Computed values

formula & space group & system & theory & remark & result & experiment \\
\hline
Ni-Sn compound Ni7Sn & P-6m2, No. 187 & on the lattice of Ni7Ge & LDA & - & magnetic moment 0.2 μB/atom & - \\
Cr2Co3Ir3 & Fmmm & +1.5% uniaxial strain along [100] & PBEsol & doubtful & volume 12 Å³/atom & - \\
Zr-W compound Zr8W & I4/mmm, No. 139 & - & PBEsol & - & lowest optical phonon at the zone centre (negative if imaginary) -43.09 cm⁻¹ & - \\
WSn2PtS8 & P2/m & - & HSE06 & - & calculated band gap 0.0 eV & - \\
CuS2F & C2221, No. 20 & - & PBEsol & doubtful & lattice constant a 6.330 Å; lattice constant c 5.224 Å & - \\
Ce-Pd-In compound Ce2PdIn8 & P4/mmm, No. 123 & +3% uniaxial strain along [100] & PBEsol & - & calculated band gap 0.0 eV & unstrained Ce2PdIn8 (P4/mmm): band gap 0 eV (a metal, no gap) \\
Ta3WS6 (tantalum tungsten sulfide) & R3, No. 146 & +2.4% uniaxial strain along [11-20] & r2SCAN & - & lattice constant c 18.17 Å; density 8.649 g/cm³; mean distance to the nearest neighbour 2.418 Å; shortest distance from S to its first shell of neighbours 2.386 Å; longest distance from S to its first shell of neighbours 2.569 Å; mean transverse strain -1.012 % & - \\
Zr-Mn-Rh compound Zr2MnRh & Cmmm, No. 65 & - & PBEsol & - & density of states within about 0.2 eV of the Fermi level 0.437 states/eV per atom & - \\